First-principles data

Within evGW@r²SCAN, Be2Mg3SSe4 in I-4m2 is found to have a calculated minimum vertical band gap of 4.673 eV.

C50H48N6Se2 in P-1, triclinic was studied in PBE0, where its calculated minimum vertical band gap equals 1.902 eV.

Within HSE06 hybrid DFT, Bi2TeO6 in Cmce, orthorhombic ([010] axis strained uniaxially by +2%) is found to have a calculated minimum vertical band gap of 2.857 eV.

CH4N2Se in P2_12_12, orthorhombic (under an applied pressure of 2 GPa) was studied in HSE06+D3, where its calculated minimum vertical band gap equals 3.947 eV and its hole effective mass (harmonic mean over directions) equals 0.961 m_e.

Within TPSS, Pb4Mg2Se5Te in P-3m1, trigonal (under biaxial strain of -1.2% in the (11-20) plane) is found to have a calculated minimum vertical band gap of 0.428 eV.

Within r²SCAN-L, HfSnS2Se2 in P-3m1 is found to have a calculated minimum vertical band gap of 1.274 eV.

Zn2BeCd3Se6 in P3m1, trigonal was studied in HSE06 hybrid DFT, where its calculated minimum vertical band gap equals 1.752 eV and its hole effective mass (harmonic mean over directions) equals 0.380 m_e.

Within GW (G0W0 from r²SCAN), Ge3SiC4 in P-6m2, hexagonal ([11-20] axis strained uniaxially by +1%) is found to have a calculated minimum vertical band gap of 2.127 eV.

Ba2LaTaO6 in C2/m, monoclinic was studied in HSE06 hybrid DFT, where its calculated minimum vertical band gap equals 5.207 eV.

Within DD-r²SCANH, V2MoO8 in Cmm2, orthorhombic ([100] axis strained uniaxially by +1.5%) is found to have a calculated minimum vertical band gap of 2.681 eV.

Within EV93, SnMg5Se4Te2 in P3m1, trigonal is found to have a calculated minimum vertical band gap of 1.757 eV.

In the lab, unstrained V2O5 (Pmmn) shows a smallest direct gap of 2.3 eV (powder, diffuse reflectance). beta-V2O5 in P21/m (+1% biaxial strain in the (001) plane) was studied in rev-vdW-DF2, where its calculated minimum vertical band gap equals 1.668 eV.

In3B2As5 in Imm2, orthorhombic was studied in B1WC, where its calculated minimum vertical band gap equals 0.645 eV.

MgLi2SiSe4 in I-42m was studied in HSE06 hybrid DFT, where its calculated minimum vertical band gap equals 3.487 eV and its hole effective mass (harmonic mean over directions) equals 1.160 m_e.

Sn2Cd2S3Se in Pmm2, orthorhombic (lattice parameters set to Pb2Cd2S3Se values) was studied in CAM-B3LYP, where its calculated minimum vertical band gap equals 3.738 eV and its median optical transition energy equals 7.668 eV.

Within M08-HX, BiS2 in C2/m (on the lattice of SbS2) is found to have a calculated minimum vertical band gap of 3.345 eV.

Within HSE06 hybrid DFT, CdTiN2 in I-42d, tetragonal is found to have a calculated minimum vertical band gap of 3.694 eV and a hole effective mass (harmonic mean over directions) of 0.908 m_e.

Sr4Ag4AsPBi2 in P3m1, trigonal was studied in M05-2X (remark: doubtful), where its calculated minimum vertical band gap equals 2.183 eV.

Within HSE06+D3, P4SO7 in P-1, triclinic is found to have a calculated minimum vertical band gap of 5.559 eV.

Within HSE06 hybrid DFT, ThRhSb in F-43m is found to have a calculated minimum vertical band gap of 1.706 eV and a hole effective mass (harmonic mean over directions) of 0.241 m_e.

C6H10N4O in P-1, triclinic was studied in DFT-LDA, where its calculated minimum vertical band gap equals 3.845 eV.

As2SO2 in C2 (+3% biaxial strain in the (001) plane) was studied in rev-vdW-DF2, where its calculated minimum vertical band gap equals 2.717 eV.

Within HSE06 hybrid DFT, CaSeO3 in P2_1/c, monoclinic ((010) biaxial strain, ε∥ = +1.5%, ε⊥ = 0) is found to have a calculated minimum vertical band gap of 6.000 eV.

Within DFT (PBEsol), ZnAl2O4 spinel in Fd-3m, cubic (under biaxial strain of +2.4% in the (111) plane) is found to have a calculated minimum vertical band gap of 3.464 eV.